crystal	space group	system	method	remark	result	measured
ordered Cd0.875Zn0.125S0.5Te0.5	R3m	+3% [0001] uniaxial strain	DFT-PBEsol	-	cell volume per atom 28.8 Å3/atom	-
TaNbVN3	P-6m2	P-6m2 order with 14% unlike pairs	DFT-PBEsol	-	DOS near EF (about ±0.4 eV) 0.153 states/eV per atom	-
Ca2LaCP	P4mm	under biaxial strain of -1.5% in the (001) plane	rev-vdW-DF2	-	theoretical E_gap 0.00 eV	-
SrCu2O2	I41/amd	under biaxial strain of -2% in the (110) plane	rigid-ion Morse (force field)	doubtful: it relaxed to a cell whose proportions differ from the given one's by over 8%	cell volume per atom 13.5 Å3/atom	-
Cd5Hg3Te8	Pm	Pm order with 46% unlike pairs	DFT (LDA)	-	energy relative to the Pm ordering with 33% unlike pairs 0.417 meV per atom	-
ordered W0.5Mo0.5S1.5Se0.5	P3m1	-4.5% biaxial (0001) strain at constant perpendicular cell length	PBE+D3(BJ)	-	min. optical phonon freq. at Γ (imag. as negative) 40.61 cm⁻¹; average ε∞ 13.32; mean long-wavelength refractive index 3.650	-
HfZr6VN8	P2/m	-	DFT-r2SCAN	-	DOS near EF (about ±0.4 eV) 0.285 states/eV per atom; spin polarization P close to the Fermi level 1.57 %; highest spin moment of any atom 2.049 Bohr magnetons	-
Ge7Sn	P3m1	+1.5% biaxial strain in the (0001) plane	DFT-PBE	without LO-TO splitting	highest phonon wavenumber at q = 0 (without LO–TO splitting) 264 cm⁻¹	Ge0.875Sn0.125 (alloy, diamond cubic, biaxially strained, Fd-3m): highest zone-centre phonon = 295 cm⁻¹ (film, 125 K, Raman spectroscopy)
Fe	I4/mmm	-0.5% biaxial strain in the (001) plane	MACE-MPA-0 (machine-learned potential)	doubtful	elastic strain energy 0.198 meV per atom; average in-plane normal stress (+ tensile, − compressive) -0.625 GPa	-
ordered In0.5Al0.5As0.5Sb0.5	P3m1	-	DFT-r2SCAN	-	heat of formation -0.35 eV atom⁻¹	-
Au	Fm-3m	-	DFT-PBE	-	C44 25.85 GPa; Poisson's ratio (Hill) 0.438; longitudinal sound velocity vl (polycrystalline) 3.005 km/s; vt (polycrystal) 0.996 km/s; θD from elastic constants 128.8 K	C44 = 42 GPa (cubic, single crystal, 296.5 K), Poisson's ratio = 0.44 (293 K), longitudinal speed of sound = 3.24 km/s (polycrystal, 295 K), transverse speed of sound = 1200 m/s (293 K, hard-drawn), Debye temperature = 165 K (low-temperature value)
InSbSeTe2	-	sheet, on the lattice of BiSbSeTe2	DFT-PBEsol	doubtful	VBM depth below vacuum 4.95 eV	-
TiSnS2Se2	-	two-dimensional crystal	DFT-PBE	-	work function 5.90 eV	-
ordered Hf0.75Zr0.25N	Cmmm	-	DFT-PBE	-	cell volume per atom 11.8 Å3/atom	-
Ag3Cu3N2	P-4m2	+0.75% [110] uniaxial strain	DFT-PBE	-	lattice parameter along the a axis 4.096 Å; c 8.153 Å; crystallographic density Dx 6.582 g/cm3; mean NN distance 2.008 Å; minimum first-shell distance around Cu 1.897 Å; maximum distance from Cu to its first-shell neighbors 2.048 Å	-
Sc3BiO6	R3	+0.5% uniaxial strain along [0001]	MACE-MPA-0 (machine-learned potential)	-	elastic strain energy 0.169 meV per atom; uniaxial stress (+ tensile, − compressive) 0.812 GPa	-